Computed values

We ran SevenNet-0 (machine-learned potential) on ordered W$_{0.625}$Mo$_{0.375}$ (P2, no. 3) (remark: without LO-TO splitting) and found that its highest phonon wavenumber at q = 0 (without LO–TO splitting) is 162 cm⁻¹.
When anatase-type SnO$_2$ is calculated with PBEsol (remark: without LO-TO splitting), the highest phonon wavenumber at q = 0 (without LO–TO splitting) is 722 cm⁻¹. In experiments on SnO2 (rutile, P42/mnm), the highest zone-centre phonon is 777 cm⁻¹ (single crystal, B2g mode).
When Si$_2$CO$_2$ (I-4m2, no. 119) is calculated with MACE-MPA-0+D3(BJ) (machine-learned potential) (remark: doubtful: it relaxed to a cell whose proportions differ from the given one's by over 8%; without LO-TO splitting), the highest phonon wavenumber at q = 0 (without LO–TO splitting) is 742 cm⁻¹.
When L10 FeNi (P4/mmm, no. 123) (ε$_{biax}$ = -3% in the (001) plane) is calculated with PBEsol (remark: without LO-TO splitting), the highest phonon wavenumber at q = 0 (without LO–TO splitting) is 303 cm⁻¹.
We ran PET-OMat-S+D3(BJ) (machine-learned potential) on a freestanding sheet of ordered W$_{0.5}$Mo$_{0.5}$S$_2$ (remark: without LO-TO splitting) and found that its highest phonon wavenumber at q = 0 (without LO–TO splitting) is 455 cm⁻¹.
When MoCaSr$_2$O$_6$ (Fm-3m, no. 225) is calculated with r²SCAN (remark: without LO-TO splitting), the highest phonon wavenumber at q = 0 (without LO–TO splitting) is 855 cm⁻¹.
We ran MACE-MPA-0 (machine-learned potential) on Sn$_2$LaNaO$_6$ (P4/mmm, no. 123) (remark: without LO-TO splitting) and found that its highest phonon wavenumber at q = 0 (without LO–TO splitting) is 732 cm⁻¹.
When marcasite RuP$_2$ (+2% axial strain in the [100] direction) is calculated with PBEsol (remark: without LO-TO splitting), the highest phonon wavenumber at q = 0 (without LO–TO splitting) is 503 cm⁻¹.
When ordered ZnSe$_{0.5}$Te$_{0.5}$ (P3m1, no. 156) is calculated with PBE (remark: without LO-TO splitting), the highest phonon wavenumber at q = 0 (without LO–TO splitting) is 198 cm⁻¹.
When ordered PbZr$_{0.5}$Ti$_{0.5}$O$_3$ (Pmm2, no. 25) is calculated with SevenNet-0 (machine-learned potential) (remark: without LO-TO splitting), the highest phonon wavenumber at q = 0 (without LO–TO splitting) is 714 cm⁻¹.
We ran PBEsol+D3 on monoclinic InSe (C2/m, no. 12) (remark: without LO-TO splitting) and found that its highest phonon wavenumber at q = 0 (without LO–TO splitting) is 221 cm⁻¹. Measurements on InSe (gamma (layered), R3m) find a highest zone-centre phonon of 227 cm⁻¹ (Raman).
When calcite-type ScBO3 (R-3c) is calculated with MACE-MPA-0 (machine-learned potential) (remark: without LO-TO splitting), the highest phonon wavenumber at q = 0 (without LO–TO splitting) is 1178 cm⁻¹.